Calculated properties

Compound	Space group	System	Method	Remark	Result	expt.
Ga$_3$AsSb$_2$	I$\bar{4}$m2, No. 119	(001) biaxial strain, ε = +3%	DFT (LDA)	-	atomic volume 26.6 Å³/atom	-
C40 VSi2	P6222	-	optB86b-vdW	doubtful: it includes the strain energy of another functional's geometry	heat of formation -0.47 eV atom⁻¹	formation enthalpy = -125.6 kJ/mol (hexagonal)
stannite SnZnCu$_2$Se$_4$	-	+1.6% biaxial (001) strain at constant perpendicular cell length	DFT-PBEsol	-	E(ε) − E(0) 4.608 meV/atom; half-trace of the in-plane stress tensor (compression negative) 2.099 GPa	-
MoSSe	Cm, No. 8	-	PBE+D3(BJ)	-	shortest Se nearest-neighbour distance 2.514 angstrom; longest Se–neighbour distance in the first coordination sphere 2.531 angstrom	-
MoZrC$_2$	P4/mmm, No. 123	same cell size and shape as TaMoC$_2$	PET-MAD-S 1.6 (machine-learned potential)	-	elastic stiffness coefficient c$_{44}$ 103.2 GPa; VRH Poisson's ratio 0.323; polycrystalline longitudinal elastic wave velocity v$_l$ 8.130 km/s; shear sound speed (polycrystalline) 4.161 km/s; elastic Debye temperature θ$_D$ 629.1 K	-
AlGa$_4$Sb$_5$	I$\bar{4}$, No. 82	-	PET-OMat-S (machine-learned potential)	without LO-TO splitting	highest-frequency Γ mode without LO–TO splitting 294 cm⁻¹	-
Si$_3$CGe$_2$	Imm2, No. 44	[010] axis strained uniaxially by +1%	PW91	-	near-Fermi-level density of states (DOS, window half-width ≈ 0.2 eV) 0.083 states/eV per atom	-
Ca3Co2Ge3	Cmcm	-	DFT-PBE	-	heat of formation -0.47 eV atom⁻¹	-
MoSTe	-	2D slab, uniaxial strain ε$_{xx}$ = -2%, x ∥ shortest lattice vector	PBEsol+D3(BJ)	doubtful	valence band maximum below the vacuum level 6.04 eV	-
CsCl-type AgLi	-	-	MACE-MPA-0 (machine-learned potential)	-	Hill-averaged shear modulus G$_H$ 15.35 GPa; E$_{VRH}$ 40.78 GPa; elastic stiffness coefficient c$_{11}$ 45.87 GPa; elastic stiffness coefficient c$_{12}$ 36.44 GPa; elastic stiffness coefficient c$_{44}$ 31.95 GPa; VRH Poisson's ratio 0.328	-
2H-AlP	-	[1$\bar{1}$00] axis strained uniaxially by +1%	DFT-PBE	-	minimum optical phonon frequency ω$_{min}$ at the Γ point (imaginary modes negative) 104.9 cm⁻¹; mean clamped-ion dielectric constant 8.186	unstrained AlP (zincblende, F-43m): electronic permittivity = 7.6 (300 K)
AgMo	P4/mmm, No. 123	(001) biaxial strain, ε = +2.4%	DFT-PBEsol	-	atomic volume 16.0 Å³/atom	-
rock-salt AlSb	Fm-3m	-	WC	-	heat of formation 0.01 eV atom⁻¹	AlSb (F-43m): formation enthalpy = -50.4 kJ/mol (298 K, tabulated standard enthalpy)
Zr2GeSiO8	I-4	-	rSCAN	-	computed direct band gap 4.970 eV	-
B$_4$N$_3$As	Imm2, No. 44	-	PBE+D3(BJ)	-	atomic volume 10.9 Å³/atom	-
TaZrHfS$_6$	-	2D slab, biaxial strain ε$_∥$ = +3%	MACE-MPA-0 (machine-learned potential)	-	E(ε) − E(0) 19.22 meV/atom; average in-plane stress (tensile positive) 2.544 N/m	-
Li2TiSiO5	P4/nmm	-	DFT-PBE	-	atomic volume 10.5 Å³/atom	-
SnSiO$_4$	C2, No. 5	at a pressure of 12 GPa	SCAN	-	computed direct band gap 2.524 eV	-
Al$_3$Ga$_2$Sb$_5$	Imm2, No. 44	(100) biaxial strain, ε = -1.5%	DFT (LDA)	-	hole effective mass (harmonic mean over directions) 0.125 mₑ	-
VNb$_2$TaO$_{10}$	Pm, No. 6	-	DFT-PBE	-	heat of formation -2.62 eV atom⁻¹	-
Mn3FeSi2O8	P21	-	PBE+U	-	heat of formation -2.52 eV atom⁻¹	-
face-centered cubic Er	-	[001] axis strained uniaxially by -1.6%	DFT-PBEsol	-	density ρ 9.182 g/cm3; mean nearest-neighbour distance 3.484 angstrom; shortest Er nearest-neighbour distance 3.484 angstrom; longest Er–neighbour distance in the first coordination sphere 3.525 angstrom; average strain perpendicular to the loading direction 0.707 %	unstrained Er (hcp, P63/mmc): density = 9.066 g/cm³
T-CuLa$_2$O$_4$	I4/mmm, No. 139	-	DFT-PBEsol	-	heat of formation -2.62 eV atom⁻¹	-
4H diamond (C)	P6$_3$/mmc, No. 194	-	DFT-PBEsol	-	atomic volume 5.6 Å³/atom	C (Fd-3m): volume = 5.67 Å³/atom (313 K, diffraction)
Li$_5$PS$_4$Cl$_2$	Amm2, No. 38	[010] axis strained uniaxially by -1.5%	DFT (LDA)	-	hole effective mass (harmonic mean over directions) 1.205 mₑ; E(ε) − E(0) 0.648 meV/atom; uniaxial normal stress (compression negative) -0.653 GPa	-
Zr$_3$HfSe$_8$	P4/mmm, No. 123	-	MACE-MPA-0 (machine-learned potential)	-	heat of formation -1.03 eV atom⁻¹	-
TiZnCdSe$_4$	I$\bar{4}$, No. 82	(001) biaxial strain, ε = +3%	DFT-PBEsol	-	out-of-plane strain normal to (001) -3.607 %	-
Al$_3$NP$_2$	P3m1, No. 156	same cell size and shape as Ga$_3$NP$_2$	DFT-PBEsol	-	Hill-averaged shear modulus G$_H$ 45.50 GPa; E$_{VRH}$ 118.0 GPa; elastic stiffness coefficient c$_{11}$ 150.9 GPa; elastic stiffness coefficient c$_{12}$ 66.21 GPa; elastic stiffness coefficient c$_{13}$ 55.86 GPa; elastic stiffness coefficient c$_{33}$ 221.2 GPa	-
Rb$_2$SeBr$_6$	Fm$\bar{3}$m, No. 225	same cell size and shape as K$_2$SeBr$_6$	PET-OMAD-S (machine-learned potential)	-	polycrystalline longitudinal elastic wave velocity v$_l$ 2.525 km/s; shear sound speed (polycrystalline) 1.385 km/s; elastic Debye temperature θ$_D$ 146.7 K	-
Al$_2$PbTe$_4$	I422, No. 97	-	revPBE	-	computed direct band gap 1.046 eV	-
CoMn	P$\bar{6}$m2, No. 187	-	DFT (LDA)	-	atomic volume 9.7 Å³/atom	-
Zn$_5$MgO$_6$	Cm, No. 8	[001] axis strained uniaxially by +1.2%	DFT-PBE	-	unit-cell parameter a 11.95 angstrom; b 3.281 angstrom; lattice parameter c 7.854 angstrom; density ρ 4.988 g/cm3; mean nearest-neighbour distance 1.999 angstrom; shortest O nearest-neighbour distance 1.982 angstrom	-